Within HSE06+D3, triclinic Bi$_3$AsO$_6$ (P-1, No. 2) is found to have a calculated E$_g$ (direct) of 3.68 eV, a calculated band gap in the presence of spin-orbit coupling of 3.20 eV, a ρ$_{calc}$ of 7.91 g/cm3 and a formation energy with respect to competing phases of 47 meV/atom.

The helium interstitial in cubic thorium(IV) phosphide (I-43d, No. 220) was studied in r2SCAN, where its binding energy of a single interstitial He atom equals -2.07 eV, its relaxation volume Ω$_{rel}$ of an interstitial helium atom equals 4.9 Å³ and its change in total magnetization of the cell upon insertion of one He atom equals 0.00 Bohr magnetons.

Mn7Ni5Al4 (P-43m) was studied in r2SCAN, where its ρ$_{calc}$ equals 6.43 g/cm3, its formation energy with respect to competing phases equals 37 meV/atom, its E$_{coh}$ equals 4.11 eV atom⁻¹ and its density of states at the Fermi level equals 0.61 per eV per atom.

rhombohedral CaGa$_2$O$_7$B$_2$ (R-3c, No. 167) was studied in r2SCAN, where its calculated E$_g$ (direct) equals 4.64 eV.

Within r2SCAN, orthorhombic AgSmS$_2$ (Pnma, No. 62) is found to have a K$_0$ of 60 GPa.

Ba4CuNiTi2O12 (Cm) was studied in r2SCAN (remark: the magnetic order is undecided), where its largest local moment equals 0.40 Bohr magnetons, its magnetisation μ$_{0M}$ equals 0.04 T and its ferromagnetic stabilization energy relative to the lowest competing magnetic order equals 0.0 meV per magnetic atom.

Within r2SCAN, without spin-orbit coupling, at 300 K, celestine (SrSO4) (Pnma) is found to have an electron density-of-states effective mass of 0.49 m0 and a density of states effective mass of holes m$_{dh}$ of 7.50 m0.

Within r2SCAN, BiBO3 (P21/c) is found to have a V/N of 13.1 A^3/atom. As measured, it has a volume of 13.07 Å³/atom (diffraction).

monoclinic Nb$_3$O$_{12}$P$_2$F (P2$_1$/c, No. 14) was studied in r2SCAN+rVV10, where its V/N equals 14.3 A^3/atom.

Within HSE06, triclinic Al$_8$V$_7$O$_{28}$B (P1, No. 1) is found to have a ΔE$_f$ of -2.75 eV atom⁻¹.

Si2O3Cl2 (I-42d) was studied in HSE06, where its smallest HSE06 direct gap between the first and second conduction bands near the band edge (up to 5 eV) equals 1.52 eV.

Within r2SCAN+rVV10, orthorhombic Al$_3$In$_3$SiS$_8$ (P222, No. 16) (remark: with most of the surface rearranged) is found to have a mean surface energy of the equilibrium morphology of 0.35 J/m2, a percentage of total facet area from the dominant form in the equilibrium morphology of 52 %, a flatness of the equilibrium crystal shape of 1.3, an elongation of the equilibrium crystal habit of 3.13, a sphericity of the Wulff shape of 0.76 and a 5 nm particle formation energy of -0.853 eV atom⁻¹.

Within the study of doping limits (r2SCAN, against HSE06's band edges), monoclinic Nb$_7$LaO$_{12}$ (P2$_1$/c, No. 14) is found to have an n-type doping limit (E$_{CBM}$ − E$_F$) of 0.02 eV.

Within r2SCAN, the (001) face of rhodium(III) oxide(II) is found to have a surface energy γ of 1.89 J/m2.

rhombohedral Sn$_7$CsSe$_{14}$ (R-3, No. 148) was studied in r2SCAN+rVV10, where its ρ$_{calc}$ equals 4.32 g/cm3, its formation energy with respect to competing phases equals 34 meV/atom, its E$_{coh}$ equals 3.36 eV atom⁻¹ and its density of states at the Fermi level equals 0.23 per eV per atom.

Within r2SCAN, monoclinic copper(I) vanadate (C2/c, No. 15) is found to have a K$_0$ of 83 GPa.